DFT results

formula  space group  theory  volume at 300 K with vibrations by PBEsol [Å³ per atom]  lab value
orthorhombic RhTe₂  Pnnm  PBEsol, at 300 K with vibrations  23.59  RhTe2 (Pa-3): volume = 22.27 Å³/atom (diffraction)
rock-salt LaSb  -  PBEsol, at 300 K with vibrations  33.90  volume = 34.35 Å³/atom (diffraction)
cubic KBa₇  Im3̄m  PBEsol, at 300 K with vibrations  60.49  -
orthorhombic Nb₅B₃C  Cmcm  PBEsol, at 300 K with vibrations  12.16  -
LuThRh8B8  P-4m2  PBEsol, at 300 K with vibrations  11.68  -
hexagonal LiPrBr₂  P6₃/mmc  PBEsol, at 300 K with vibrations  24.00  -
monoclinic Mg₂Zn₃Si₄As₉  C2  PBEsol, at 300 K with vibrations  22.38  -
orthorhombic LuNiCd₅  Cmcm  PBEsol, at 300 K with vibrations  19.82  -